Computed values

rock-salt zinc monoxide (Fm3̄m), uniaxial ε_[110] = +2%, ε⊥ = 0 / PBEsol / calculated E_gap: 0.69 eV; vs experimental value: unstrained ZnO (phase not stated): band gap = 3.37 eV (intrinsic ZnO)
low quartz (silicon(IV) oxide), biaxially strained by -1.2% in the (0001) plane / r²SCAN / energy relative to the unstrained structure: 1.546 meV per atom / mean biaxial stress (tension positive): -1.171 GPa
rutile titanium(IV) oxide, pressurized to 12 GPa / PBE (remark: doubtful) / average electron effective mass: 0.83 mₑ; vs experimental value: TiO2 (anatase, I41/amd) at ambient pressure: electron mass = 1 m_e (single crystal)
Ga2AlP3 (Cmc21), +1.6% biaxial strain in the (100) plane / PET-OMat-S (machine-learned potential) / energy relative to the unstrained structure: 5.565 meV per atom / mean biaxial stress (tension positive): 2.632 GPa
ordered Zr₀.₅Ti₀.₅Te₂, sheet, strained +2.4% along both in-plane axes / PET-OMat-S (machine-learned potential) / energy relative to the unstrained structure: 7.850 meV per atom / average in-plane stress (tensile positive): 1.166 N/m
alpha-trigermanium tetranitride, +2% [0001] uniaxial strain / PBE / applied uniaxial stress (σ > 0 for tension): 5.129 GPa
hafnium(IV) oxide (HfO₂) (Pca2₁) / MACE-MPA-0+D3(BJ) (machine-learned potential) / volume per atom: 11.1 Å³/atom; vs experimental value: HfO2 (P21/c): volume = 11.53 Å³/atom (diffraction)
beta-LiAsSe₂ / GW (G0W0@PBE) / calculated E_gap: 1.08 eV; vs experimental value: band gap = 1.11 eV (powder)
ordered Hg₀.₅Zn₀.₅S (P3m1), +3% [112̄0] uniaxial strain / Stillinger-Weber (force field) / lowest optical-branch frequency at the BZ center (negative for an imaginary mode): 75.23 cm-1
Bi2S3, sheet / PBE+D3(BJ) / calculated E_gap: 1.12 eV
Hf1 N2 W1 (C2/m) / rev-vdW-DF2 / DOS near EF (about ±0.4 eV): 0.327 states/eV per atom
ordered Sn₀.₁₂₅Si₀.₈₇₅ (P4̄3m) / rev-vdW-DF2 / calculated E_gap: 0.22 eV
Au1 Pt1 (Pm3̄m) / LDA / volume per atom: 15.6 Å³/atom
Hf1 Mo2 O8 Ti1 (P2/m), +1.5% [001] uniaxial strain / r²SCAN / lattice parameter a: 4.634 Å / lattice parameter b: 3.138 Å / cell length c: 9.495 Å / density: 6.569 g/cm3 / mean nearest-neighbour distance: 2.005 Å / shortest center-to-vertex distance in the O coordination polyhedron: 1.979 Å
Ge2 Sb2 Se2 Te3 (Cm), uniaxial ε_[100] = +1.5%, ε⊥ = 0 / PET-OMat-S (machine-learned potential) / energy relative to the unstrained structure: 0.898 meV per atom / applied uniaxial stress (σ > 0 for tension): 0.621 GPa
Al1 In2 P2 Sb1 (I4̄m2), biaxially strained by +0.75% in the (001) plane / PET-MAD-S 1.6 (machine-learned potential) / volume per atom: 26.7 Å³/atom